At the r2SCAN meta-GGA level, Sn2AuZr6 [P-62m] shows a modulus of rigidity of 54.8 GPa, a tensile modulus of 142 GPa, a lateral contraction ratio ν of 0.30, a crystal density of 8.07 g cm⁻³, a B of 116 GPa and an A^U of 0.61.

According to r2SCAN meta-GGA, Al4RhRu3 [I4/mmm] has a modulus of rigidity of 125 GPa, a tensile modulus of 314 GPa, a lateral contraction ratio ν of 0.26, a crystal density of 8.07 g cm⁻³, a B of 220 GPa and an A^U of 0.03.

According to r²SCAN+rVV10, Ba4P [Fdd2] has a modulus of rigidity of 6.8 GPa, a tensile modulus of 17.3 GPa, a lateral contraction ratio ν of 0.28, a crystal density of 3.59 g cm⁻³, a B of 13.1 GPa and an A^U of 0.62.

According to r2SCAN meta-GGA, Ag2GeS3 [Cmc21] has a modulus of rigidity of 14.4 GPa, a tensile modulus of 39.8 GPa, a lateral contraction ratio ν of 0.38, a crystal density of 4.76 g cm⁻³, a B of 55.5 GPa and an A^U of 0.26. Measurements on it find a density of 4.828 g/cm³ (orthorhombic, calculated from lattice parameters, X-ray).

At the r²SCAN+rVV10 level, AgInTe2 [I-42d] shows a modulus of rigidity of 13.6 GPa, a tensile modulus of 37.1 GPa, a lateral contraction ratio ν of 0.36, a crystal density of 5.93 g cm⁻³, a B of 44.6 GPa and an A^U of 0.97. As measured, it has a density of 6.12 g/cm³ (chalcopyrite, X-ray) and a bulk modulus of 29.6 GPa (chalcopyrite).

At the r2SCAN meta-GGA level, Hf3CN2 [Immm] shows a modulus of rigidity of 190 GPa, a tensile modulus of 462 GPa, a lateral contraction ratio ν of 0.21, a crystal density of 13.4 g cm⁻³, a B of 269 GPa and an A^U of 0.09.

At the r2SCAN meta-GGA level, IrRh2Fe [I4/mmm] shows a modulus of rigidity of 141 GPa, a tensile modulus of 359 GPa, a lateral contraction ratio ν of 0.28, a crystal density of 13.9 g cm⁻³, a B of 267 GPa and an A^U of 0.66.

At the r2SCAN meta-GGA level, Ni5Ti [Cmmm] shows a modulus of rigidity of 92.5 GPa, a tensile modulus of 242 GPa, a lateral contraction ratio ν of 0.31, a crystal density of 8.50 g cm⁻³, a B of 208 GPa and an A^U of 0.91.

At the r2SCAN meta-GGA level, Pd5YSb [P4/mmm] shows a modulus of rigidity of 46.4 GPa, a tensile modulus of 125 GPa, a lateral contraction ratio ν of 0.35, a crystal density of 9.76 g cm⁻³, a B of 136 GPa and an A^U of 0.33.

At the r2SCAN meta-GGA level, Nb2La5O12 [C2/m] shows a modulus of rigidity of 55.8 GPa, a tensile modulus of 148 GPa, a lateral contraction ratio ν of 0.33, a crystal density of 5.99 g cm⁻³, a B of 141 GPa and an A^U of 0.16.

At the r2SCAN meta-GGA level, LaNiSb [P63/mmc] shows a modulus of rigidity of 34.4 GPa, a tensile modulus of 91.1 GPa, a lateral contraction ratio ν of 0.33, a crystal density of 7.42 g cm⁻³, a B of 85.0 GPa and an A^U of 0.40.

According to r²SCAN+rVV10, La2Bi7O14 [P1] has a modulus of rigidity of 20.2 GPa, a tensile modulus of 52.5 GPa, a lateral contraction ratio ν of 0.30, a crystal density of 8.23 g cm⁻³, a B of 39.4 GPa and an A^U of 2.3.

At the r²SCAN+rVV10 level, tristrontium diarsenide [Pnma] shows a modulus of rigidity of 24.2 GPa, a tensile modulus of 60.3 GPa, a lateral contraction ratio ν of 0.24, a crystal density of 4.32 g cm⁻³, a B of 38.9 GPa and an A^U of 0.09.

At the r2SCAN meta-GGA level, Al8TaSc3 [R3m] shows a modulus of rigidity of 93.4 GPa, a tensile modulus of 218 GPa, a lateral contraction ratio ν of 0.17, a crystal density of 4.27 g cm⁻³, a B of 110 GPa and an A^U of 0.02.

At the r²SCAN+rVV10 level, C16H28Cu4I4N4O2S2 [P-1] shows a modulus of rigidity of 6.2 GPa, a tensile modulus of 16.2 GPa, a lateral contraction ratio ν of 0.30, a crystal density of 2.64 g cm⁻³, a B of 13.4 GPa and an A^U of 1.6.

According to r2SCAN meta-GGA, CaV2Al20 [Fd-3m] has a modulus of rigidity of 66.3 GPa, a tensile modulus of 162 GPa, a lateral contraction ratio ν of 0.22, a crystal density of 3.01 g cm⁻³, a B of 96.6 GPa and an A^U of 0.05.

At the r²SCAN+U level, fairfieldite (Ca2Mn(PO4)2·2H2O) shows a modulus of rigidity of 42.0 GPa, a tensile modulus of 108 GPa, a lateral contraction ratio ν of 0.29, a crystal density of 3.11 g cm⁻³, a B of 83.8 GPa and an A^U of 0.49. In experiments on Ca2Mn(PO4)2·2H2O (P-1), the density is 3.095 g/cm³ (fairfieldite, single crystal, X-ray density, X-ray diffraction).

At the r2SCAN meta-GGA level, Co3ScGeC [P6/mmm] shows a modulus of rigidity of 108 GPa, a tensile modulus of 276 GPa, a lateral contraction ratio ν of 0.28, a crystal density of 7.39 g cm⁻³, a B of 210 GPa and an A^U of 0.44.

At the r2SCAN meta-GGA level, PtPd2Nb2 [Immm] shows a modulus of rigidity of 90.6 GPa, a tensile modulus of 240 GPa, a lateral contraction ratio ν of 0.32, a crystal density of 12.4 g cm⁻³, a B of 227 GPa and an A^U of 0.84.

At the r2SCAN meta-GGA level, B1 aluminium nitride shows a modulus of rigidity of 240 GPa, a tensile modulus of 558 GPa, a lateral contraction ratio ν of 0.16, a crystal density of 4.14 g cm⁻³, a B of 276 GPa and an A^U of 0.94. In experiments on it, the bulk modulus is 295 GPa (powder, diamond anvil cell equation of state). In experiments on AlN (P63mc), the shear modulus is 131 GPa and the Poisson's ratio is 0.25 (ceramic, 298 K). In experiments on AlN (hexagonal, P63mc), the Young's modulus is 345 GPa. In experiments on AlN (point group 6mm, P63mc), the density is 3.26 g/cm³.

According to r2SCAN meta-GGA, CaLa6Mg5 [Cmmm] has a modulus of rigidity of 18.1 GPa, a tensile modulus of 45.6 GPa, a lateral contraction ratio ν of 0.26, a crystal density of 4.21 g cm⁻³, a B of 31.6 GPa and an A^U of 3.5.

According to r2SCAN meta-GGA, Rh2MgLa [P4/mmm] has a modulus of rigidity of 38.3 GPa, a tensile modulus of 102 GPa, a lateral contraction ratio ν of 0.34, a crystal density of 8.20 g cm⁻³, a B of 103 GPa and an A^U of 0.42.

According to r2SCAN meta-GGA, ZnAu4Mg2La [R-3m] has a modulus of rigidity of 24.2 GPa, a tensile modulus of 66.5 GPa, a lateral contraction ratio ν of 0.37, a crystal density of 10.7 g cm⁻³, a B of 86.1 GPa and an A^U of 1.5.

According to r²SCAN+rVV10, C12H20CuN12Na2O18 [P-1] has a modulus of rigidity of 12.3 GPa, a tensile modulus of 32.9 GPa, a lateral contraction ratio ν of 0.33, a crystal density of 2.06 g cm⁻³, a B of 26.2 GPa and an A^U of 8.2.

According to r2SCAN meta-GGA, NbHf2Ge [P4/mmm] has a modulus of rigidity of 51.5 GPa, a tensile modulus of 137 GPa, a lateral contraction ratio ν of 0.33, a crystal density of 11.5 g cm⁻³, a B of 135 GPa and an A^U of 0.96.

According to r²SCAN+rVV10, CoLa4Cl5 [C2/m] has a modulus of rigidity of 17.5 GPa, a tensile modulus of 44.4 GPa, a lateral contraction ratio ν of 0.27, a crystal density of 5.11 g cm⁻³, a B of 25.4 GPa and an A^U of 2.5.

According to r²SCAN+U, Mn2FeF6 [P42/mnm] has a modulus of rigidity of 30.5 GPa, a tensile modulus of 83.1 GPa, a lateral contraction ratio ν of 0.36, a crystal density of 4.01 g cm⁻³, a B of 98.2 GPa and an A^U of 2.3.

At the r2SCAN meta-GGA level, SnNa3Si3O9F [C2/m] shows a modulus of rigidity of 26.0 GPa, a tensile modulus of 69.7 GPa, a lateral contraction ratio ν of 0.34, a crystal density of 3.23 g cm⁻³, a B of 71.0 GPa and an A^U of 5.8.

According to r2SCAN meta-GGA, Co6Sc12Te [Im-3] has a modulus of rigidity of 34.6 GPa, a tensile modulus of 90.3 GPa, a lateral contraction ratio ν of 0.31, a crystal density of 4.65 g cm⁻³, a B of 77.4 GPa and an A^U of 0.15.

At the r²SCAN+U level, MnLaBaO4 [I4mm] shows a modulus of rigidity of 52.1 GPa, a tensile modulus of 136 GPa, a lateral contraction ratio ν of 0.31, a crystal density of 6.49 g cm⁻³, a B of 114 GPa and an A^U of 2.3.

At the r2SCAN meta-GGA level, ZrKS2 [R-3m] shows a modulus of rigidity of 38.8 GPa, a tensile modulus of 96.1 GPa, a lateral contraction ratio ν of 0.24, a crystal density of 3.59 g cm⁻³, a B of 61.4 GPa and an A^U of 0.85.

According to r2SCAN meta-GGA, NaDyPd6O8 [Pm-3] has a modulus of rigidity of 52.0 GPa, a tensile modulus of 142 GPa, a lateral contraction ratio ν of 0.37, a crystal density of 8.31 g cm⁻³, a B of 181 GPa and an A^U of 0.68.